Simulation summary

Task: estimate the the relaxation of a second structure type (r2SCAN) result for delafossite ScAgO2.
Answer: DFT Eg(chalcopyrite) − Eg(original phase) -1.19 eV and volume difference of the chalcopyrite polymorph relative to the original structure 11.3 %

Task: estimate the r²SCAN result for MnCo2Si (Imm2, no. 44).
Answer: magnetic moment per atom 1.52 μ_B/atom
Experimentally, MnCo2Si (Fm-3m) has a saturation moment per atom of 1.24 μB (bulk).

Q: What does r²SCAN give for Y3N2 (R-3m, no. 166)?
A: The shear modulus of elasticity is 49 GPa and the modulus of elasticity is 126 GPa.

Q: What does r²SCAN give for a (001)-oriented surface of AlNaH4 (I41/a, no. 88)?
A: The surface energy per unit area is 0.20 J/m^2.

Task: estimate the r2SCAN+U result for TaMnO4 (P-1, no. 2).
Answer: volume 11.1 Å³/atom

Q: What does r²SCAN give for alpha-Si3N4 (P31c)?
A: The crystallographic density Dx is 3.19 g/cc, the signed distance to the hull of all other phases (positive above) is -497 meV atom⁻¹ and the E_coh is 6.02 eV per atom.
When it is measured, the density is 3.184 g/cm³ (α, calculated from lattice constants) and the cohesive energy is 5.9124 eV per atom (α).

Q: What does r2SCAN+DMFT at 600 K with J = 0.4 eV and a fixed double counting give for FeCo4 (I4/m) (j: 0.4, double counting: fixed, bands: r2scan, kelvin: 600)?
A: The magnetic-ion character at the poorer band edge in DMFT, set to 0 if gapless or if a wide band determines the gap is 0.00 %.

Q: What does derived from G0W0@HSE06 give for SnIn4O7 (Pmn21, no. 31)?
A: The Eg(G0W0) − Eg(HSE06) is 0.92 eV.

Q: What does r²SCAN give for Mn2ZnS4 (Fd-3m, no. 227)?
A: The E_f is -0.90 eV per atom.

Task: estimate the AFQMC on cohesion (against r2SCAN) result for zircon-type ScAsO4 (I41/amd).
Answer: AFQMC correction to E_coh 0.04 eV per atom

Task: estimate the r2SCAN+rVV10 result for NaKS2O7 (P-1, no. 2).
Answer: E_f -1.83 eV per atom

Task: estimate the PBEsol+DMFT at 600 K result for Nb4LaO6 (P4/mmm, no. 123).
Answer: magnetic-ion character at the poorer band edge in DMFT, set to 0 if gapless or if a wide band determines the gap 0.00 %

Q: What does r²SCAN give for a (10-10)-oriented surface of Ru2Ba5O10 (P63/mmc, no. 194)?
A: The surface energy per unit area is 0.81 J/m^2.

Q: What does HSE06 fit to orders, Monte Carlo give for V2HfO6 (Pbcn, no. 60) (transition: Curie)?
A: The HSE06 Curie temperature by total-energy mapping is 39 K.

Task: estimate the r²SCAN result for CaK2I4 (Pbam, no. 55).
Answer: magnetic moment per atom 0.00 μ_B/atom

Q: What does r²SCAN give for Suzuki-type MgNa6Cl8?
A: The magnetic moment per atom is 0.00 μ_B/atom.

Q: What does r2SCAN+rVV10 give for AsTeBr (C2/m, no. 12)?
A: The crystallographic density Dx is 5.47 g/cc, the signed distance to the hull of all other phases (positive above) is 20 meV atom⁻¹ and the E_coh is 2.58 eV per atom.

Q: What does the RPA on formation and cohesion (on r2SCAN's orbitals) give for SnTl2F6 (P-3m1, no. 164)?
A: The RPA cohesive energy is 3.73 eV per atom.

Q: What does r²SCAN give for Ca2BN2Cl (Pnma)?
A: The volume is 16.9 Å³/atom.
In the lab, it shows a volume of 16.94 Å³/atom (diffraction).

Q: What does G0W0 with spin-orbit coupling give for SnMgP2 (I-42d, no. 122)?
A: The calculated band gap is 2.28 eV.

Q: What does r2SCAN+rVV10 give for orthorhombic MgSiN2 (Pna21, no. 33)?
A: The E_f is -1.42 eV per atom.

Task: estimate the r²SCAN result for ZnCa4O5 (C2/m, no. 12).
Answer: volume 12.9 Å³/atom

Task: estimate the r²SCAN result for ZnBa2O3 (Pnma, no. 62).
Answer: magnetic moment per atom 0.00 μ_B/atom

Task: estimate the HSE06 result for β-Ga2Se3.
Answer: calculated Eg^dir 2.11 eV and bandgap calculated with spin–orbit coupling (SOC) 2.05 eV
Experimentally, it has a band gap of 1.98 eV (β, 300 K, electrical) and a band gap of 2.04 eV (β, 77 K, indirect, electroabsorption).

Q: What does r²SCAN give for ScNbFe4 (F-43m)?
A: The bulk modulus is 136 GPa.

Task: estimate the r²SCAN result for SnMgLi2S4 (I-4, no. 82).
Answer: bulk modulus 39 GPa

Q: What does r²SCAN give for CoFeB2 (Pmn21, no. 31)?
A: The volume is 7.8 Å³/atom.

Q: What does r²SCAN give for ordered Na0.8Li0.2H (Immm, no. 71)?
A: The relative mass loss Δm/m0 for the first H2 release step is 3.88 %.

Q: What does r2SCAN+U give for FeMg3O4 (Pm-3m, no. 221)?
A: The mean discharge potential against lithium with a lower cut-off of 1.5 V is 1.71 V, the Li storage capacity down to 1.5 V is 174 mAh/g, the volume change on Li uptake down to 1.5 V is 15 % and the theoretical Fe redox share of the capacity, assuming full reduction is 100 %.

Task: estimate the HSE06 result for Ga2AlN3 (Cmc21).
Answer: calculated band gap 4.02 eV
Measurements on Ga2AlN3 (alloy, P63mc) find a band gap of 4.09 eV (film, photoluminescence peak).

Task: estimate the r²SCAN result for Lu2MnSe4 (Fd-3m).
Answer: E_f -1.76 eV per atom

Task: estimate the r2SCAN+rVV10 result for YTlSe2 (R-3m, no. 166).
Answer: bulk modulus 46 GPa